| compound | symmetry | measured | theory | volume [Å³/atom] |
|---|---|---|---|---|
| Bi2GeTe4 | R-3m, rhombohedral | volume 29.61 Å³/atom (diffraction) | rev-vdW-DF2 | 32.5 |
| FeAlSi | I4mm, tetragonal | - | r²SCAN | 12.1 |
| Li2AcIn | Fm-3m, cubic | - | r2SCAN+rVV10 | 24.4 |
| MgAl2O4 | Cmcm, orthorhombic | MgAl2O4 (Fd-3m): volume 9.87 Å³/atom (diffraction) | r²SCAN | 8.5 |
| MgAl2SnN4 | I-42m | - | r²SCAN | 12.0 |
| Ba2MoO5 | P1 | - | HSE06 | 19.6 |
| TbMgCo4 | F-43m, cubic | - | r²SCAN | 14.4 |
| PbTi3O7 | P21/m, monoclinic | - | r2SCAN+rVV10 | 12.1 |
| Nowotny–Juza LiMgAs | - | - | r²SCAN | 19.5 |
| CoNiSi4 | R-3m, rhombohedral | - | r²SCAN | 12.7 |
| CaB2C2 | I4/mcm, tetragonal | - | r2SCAN+rVV10 | 10.5 |
| LiPtZn3 | Cmcm, orthorhombic | - | r²SCAN | 13.7 |
| Cr3Te4 | C2/m, monoclinic | - | r²SCAN | 25.1 |
| K4Ni3O6 | P1 | - | r2SCAN+U | 16.2 |
| MnFeGe2 | P21, monoclinic | - | r²SCAN | 13.7 |
| Ca3Al2Ge2 | Immm, orthorhombic | - | r²SCAN | 24.8 |
| CoGaSn | Pnma, orthorhombic | - | r²SCAN | 16.7 |
| Ge2SeS | P-1, triclinic | - | r2SCAN+rVV10 | 22.4 |
| Na2ZnSi2O6 | Fdd2 | volume 12.87 Å³/atom (diffraction) | r²SCAN | 12.8 |
| tetragonal Mg2TiO4 | - | - | r²SCAN | 10.7 |
| Ga4GeS4 | Pa-3, cubic | - | r²SCAN | 21.2 |
| ScPt2B | P6222, hexagonal | - | r²SCAN | 15.1 |
| Cu4ZrSe4 | P2/m | - | r²SCAN | 19.2 |
| ThPb | Fm-3m, cubic | ThPb (I41/amd): volume 29.15 Å³/atom (diffraction) | r²SCAN | 34.0 |